Calculated properties

Within PBE, monoclinic InTl₄AlSb₆ (Cm) is found to have a ΔEf of 0.05 eV per atom. Within GFN1-xTB (tight binding), B2NP (Cm) is found to have a K0 of 190 GPa. Within MS2, an isolated sheet of Re₂S₃Se is found to have an average DOS within approximately ±0.2 eV of the Fermi level of 0.250 states/eV per atom. Within WC, cubic RbF (F4̄3m) (remark: doubtful: it includes the strain energy of another functional's geometry) is found to have a ΔE relative to the B1 phase of 70.22 meV/atom. rhombohedral Hg₄ZnSe₅ (R3m) (-1% uniaxial strain parallel to [0001]) was studied in PBEsol, where its mean transverse strain ε_trans equals 0.328 %. Within PBEsol, orthorhombic Ti₂NbCo₈Cu (Pmm2) (biaxially strained by +2% in the (001) plane, cell otherwise fixed) is found to have an average DOS within approximately ±0.4 eV of the Fermi level of 1.427 states/eV per atom, an E_strain of 14.63 meV/atom and a mean in-plane normal stress in the tension-positive convention of 9.700 GPa. MgZnO2 (P3m1) (at 6 GPa) was studied in GW (G₀W₀@PBE), where its calculated direct band gap equals 3.756 eV. Experimentally, MgZnO2 (alloy, P63mc) has a band gap of 4.5 eV (film). orthorhombic ScPb₂TaO₆ (Amm2) (under biaxial strain of +1.5% in the (100) plane) was studied in SevenNet-0+D3(BJ) (machine-learned potential), where its E_strain equals 3.354 meV/atom and its mean in-plane normal stress in the tension-positive convention equals 2.448 GPa. orthorhombic La₂AuGe₃Si₃ (Amm2) (4 GPa) was studied in PBEsol, where its volume per atom equals 20.1 A^3/atom. An isolated sheet of GeAsSe (in-plane uniaxial ε = +2%, ⊥ shortest lattice translation, other dimensions kept constant) was studied in PBE (remark: without LO-TO splitting), where its maximum zone-center phonon frequency (no LO-TO splitting) equals 310 1/cm. Within SCAN, InTe-I (remark: doubtful: it includes the strain energy of another functional's geometry) is found to have a ΔEf of -0.32 eV per atom. Measurements on it find a formation enthalpy of -71.2 kJ/mol, or -0.369 eV/atom (298.15 K, direct synthesis in a calorimetric bomb). rhombohedral GaAlN₂ (R3̄m) (under biaxial strain of -1% in the (0001) plane) was studied in revPBE+D3, where its E_strain equals 3.620 meV/atom and its mean in-plane normal stress in the tension-positive convention equals -6.535 GPa. Within PBE, rhombohedral In₃AlO₆ (R3) (under biaxial strain of +2.4% in the (0001) plane) is found to have an E_strain of 14.13 meV/atom and a mean in-plane normal stress in the tension-positive convention of 7.933 GPa. rhombohedral Ti₃NbCo₈ (R3m) (under biaxial strain of +3% in the (112̄0) plane) was studied in PBEsol, where its E_strain equals 26.79 meV/atom and its mean in-plane normal stress in the tension-positive convention equals 11.99 GPa. Within PBEsol, monoclinic In₅Al₃P₇As (Cm) (biaxially strained by +3% in the (001) plane, cell otherwise fixed) is found to have an E_strain of 19.88 meV/atom and a mean in-plane normal stress in the tension-positive convention of 4.233 GPa. Within PBEsol, Hf2Ti3N5 (C2/m) (-2.4% biaxial strain in the (001) plane) is found to have a volume per atom of 9.9 A^3/atom.